Computed values

We ran DFT-r2SCAN on yttrium cobalt rhodium boride (YCoRh2B) (P4/mmm) and found that its volume is 14 Å^3/atom.
We ran DFT-r2SCAN on RhPd3Sn4 (Pm) and found that its volume is 19 Å^3/atom.
When Ba2AuGa7 intermetallic (P4mm) is calculated with DFT-r2SCAN, the volume is 22 Å^3/atom.
When copper cadmium bromide (Cu2Cd3Br8) (C2/m) is calculated with r²SCAN+rVV10, the volume is 27 Å^3/atom.
We ran r²SCAN+rVV10 on Na2LiAgI4 (Pmn21) and found that its volume is 38 Å^3/atom.
We ran r²SCAN+U on VOF2 (P2) and found that its volume is 13 Å^3/atom.
When lanthanum nickel gallium silicide (La2Ni4GaSi3) (P-4m2) is calculated with DFT-r2SCAN, the volume is 16 Å^3/atom.
We ran DFT-r2SCAN on La3Mg4Ga4 intermetallic (Immm) and found that its volume is 24 Å^3/atom.
We ran DFT-r2SCAN on Cr4AuGaC2 (P-6m2) and found that its volume is 12 Å^3/atom.
We ran DFT-r2SCAN on LiHfSbS4 (Imma) and found that its volume is 23 Å^3/atom.
When SrHfPt2 (P4/mmm) is calculated with DFT-r2SCAN, the volume is 21 Å^3/atom.
We ran DFT-r2SCAN on AlB2-type CaGa2 and found that its volume is 23 Å^3/atom.
We ran DFT-r2SCAN on CeAu3Al7 (R-3c) and found that its volume is 18 Å^3/atom. Experiment gives CeAu3Al7 (R-3c) a volume of 18.19 Å³/atom (diffraction).
We ran DFT-r2SCAN on BaCa2Ag2In2 intermetallic (R-3m) and found that its volume is 31 Å^3/atom.
When IrPdAl2 intermetallic (P4/mmm) is calculated with DFT-r2SCAN, the volume is 14 Å^3/atom.
We ran DFT-r2SCAN on Ca2(SO3)(SO4) (P-1) and found that its volume is 13 Å^3/atom.
When Nd2CoPtO6 (P21/c) is calculated with r²SCAN+U, the volume is 12 Å^3/atom.
We ran r²SCAN+rVV10 on Ag4IBrCl2 (I-4) and found that its volume is 29 Å^3/atom.
We ran DFT-r2SCAN on MgHfSn2 (R-3m) and found that its volume is 23 Å^3/atom.
We ran DFT-r2SCAN on zirconium titanium gallium carbide (ZrTi2GaC) (P4/mmm) and found that its volume is 16 Å^3/atom.
When Sr5Ag2Ga2 intermetallic (Cmce) is calculated with DFT-r2SCAN, the volume is 33 Å^3/atom.
We ran DFT-r2SCAN on Pd4Au5In intermetallic (P-1) and found that its volume is 17 Å^3/atom.
When CaPdPb intermetallic (P-62m) is calculated with DFT-r2SCAN, the volume is 23 Å^3/atom. When CaPdPb (P-62m) is measured, the volume is 23.00 Å³/atom (diffraction).
When Ca2ScZrAs4 (P2/m) is calculated with DFT-r2SCAN, the volume is 23 Å^3/atom.